Calculations on BaSr$_2$Hf$_3$O$_9$ (P4/mmm) with DFT-PBEsol yield a volume of 13.9 Å³ per atom.
Calculations on 27R-carborundum with HSE06+D4 yield a calculated smallest direct gap of 4.205 eV. In the lab, SiC (cubic, F-43m) shows a smallest direct gap of 6.0 eV (300 K).
With MACE-MPA-0 (machine-learned potential), we obtain for cesium hexaiodostannate(IV) double perovskite a bulk modulus of 9 GPa.
With DFT (LDA), we obtain for ZrNbO4 (P21) an energy of formation of -3.52 eV per atom.
With DFT-PBE, we obtain for FeNiB (Fmmm) (+1.5% uniaxial strain along [001]) a density of states within about 0.2 eV of the Fermi level of 0.781 states/eV per atom, a spin polarisation near the Fermi level of -10.41 % and a largest spin moment on one atom of 1.741 μB.
With PET-OMat-S (machine-learned potential), we obtain for ScIn2Al2N5 (C2/m) a lowest optical phonon at the zone centre (negative if imaginary) of -213.1 cm⁻¹.
Calculations on Li$_8$GeO$_6$ (P6$_3$cm) with MACE-MPA-0+D3(BJ) (machine-learned potential) yield an energy of formation of -2.14 eV per atom.
With DFT-r2SCAN, we obtain for B1 potassium fluoride (+2.4% equibiaxial strain in (001), other strain components zero) a lowest optical phonon at the zone centre (negative if imaginary) of 161.9 cm⁻¹.
With DFT-r2SCAN, we obtain for Pb$_2$HfTiO$_6$ (P4/mmm) a hole mass (harmonic mean over directions) of 0.461 m_e.
With rev-vdW-DF2, we obtain for Pb$_4$C$_3$Ge (R3m) a density of 8.818 g/cm³, a mean distance to the nearest neighbour of 2.369 Å, a lattice constant a of 3.893 Å, a lattice constant c of 40.35 Å and a mean distance from the Pb site to its first shell of neighbours of 2.351 Å.
Calculations on CdNi$_2$O$_4$ (Fd$\bar{3}$m) (↑↓↑↓ spin stacking of (001) planes) with WC yield a net moment of 0.15 μB per atom.
With SCAN, we obtain for NbWMo$_2$Si$_8$ (I$\bar{4}$m2) a density of states within about 0.4 eV of the Fermi level of 0.229 states/eV per atom.
Calculations on cadmium(II) sulfide (P6$_3$mc) with DFT-PBEsol yield a calculated band gap of 1.03 eV. When CdS (phase not stated) is measured, the band gap is 2.4 eV (bulk macrocrystals).
Calculations on PtCuGe2 (Pnnm) with RPBE yield a volume of 17.1 Å³ per atom.
Calculations on cristobalite-type aluminum orthophosphate (I$\bar{4}$) with DFT-PBE (remark: without LO-TO splitting) yield a top optical phonon of 1082 cm⁻¹.
Calculations on rutile germanium oxide (P4$_2$/mnm) ([100] axis strained uniaxially by +1.6%) with DFT-PBEsol yield a static permittivity of 14.3. In experiments on unstrained GeO2 (P42/mnm), the static permittivity is 14.5 (single crystal, in the basal plane, infrared reflectance).
Calculations on Al$_2$B$_2$N$_3$Sb (P3m1) (pressurized to 20 GPa) with DFT-PBEsol yield a volume of 10.0 Å³ per atom.
With DFT-PBEsol, we obtain for Bi2TiInO6 (Amm2) a density of states within about 0.2 eV of the Fermi level of 0.333 states/eV per atom.
Calculations on Co$_3$NiSi$_8$ (C2/m) (uniaxially strained by -3.6% along [001], zero transverse strain) with DFT-PBEsol yield a density of states within about 0.4 eV of the Fermi level of 0.253 states/eV per atom, an energy relative to the unstrained cell of 16.59 meV/atom and a uniaxial stress, positive in tension of -12.26 GPa.
Calculations on cristobalite-like GeSe2 (I-42d) (-0.8% uniaxial strain along [100]) with PET-OMat-S (machine-learned potential) yield a volume of 29.8 Å³ per atom.
Calculations on MgSnO$_2$ (Imma) with r2SCAN+D3(BJ) yield a calculated smallest direct gap of 2.220 eV.
Calculations on Sc$_2$PbZrO$_6$ (R32) with MACE-MPA-0 (machine-learned potential) (remark: without LO-TO splitting) yield a top optical phonon of 678 cm⁻¹.
Calculations on CaCu5-type YCo$_5$ with AM05 yield a net moment of 1.14 μB per atom. Experiment gives it a saturation moment per atom of 1.388 μB.
With PBE+D3, we obtain for CdSb (Pbca) (+1.5% biaxial strain in the (001) plane, other dimensions held) (remark: doubtful: so small a gap may close between the k-points) a calculated band gap of 0.09 eV. As measured, unstrained CdSb (Pbca) has a band gap of 0.45 eV (298 K).
With DFT-PBEsol, we obtain for copper zinc tin selenide (I$\bar{4}$2m) (pressurized to 2 GPa) a calculated band gap of 0.00 eV. In the lab, Cu2ZnSnSe4 (I-4) at ambient pressure shows a band gap of 1.05 eV (single crystal, electrolyte electroreflectance).
With DFT-PBE, we obtain for a freestanding sheet of PbHfNP (biaxially strained in plane by +3%) (remark: doubtful) a work function of 4.43 eV.
With PET-OMat-S (machine-learned potential), we obtain for Co$_2$Ni$_2$SiGe$_3$ (Pm) a bulk modulus of 154 GPa.
With DFT-PBEsol, we obtain for SnGe$_2$SiO$_8$ (C2/m) ([001] axis strained uniaxially by -0.5%) a hole mass (harmonic mean over directions) of 1.346 m_e, an energy relative to the unstrained cell of 0.184 meV/atom and a uniaxial stress, positive in tension of -0.967 GPa.
Calculations on CsMnF$_5$ (Pmc2$_1$) with PBE+U yield a net moment of 0.43 μB per atom.
With DFT-PBEsol, we obtain for HfRu$_2$IrO$_8$ (P2/m) a volume of 10.9 Å³ per atom.
Calculations on Ge$_2$CSe$_6$ (C222) with DFT-PBE yield a volume of 31.0 Å³ per atom.
Calculations on NbTaGe$_2$ (Pmm2) with DFT-PBEsol yield a density of states within about 0.2 eV of the Fermi level of 0.376 states/eV per atom and a mean Fermi velocity of 6.302 10⁵ m/s.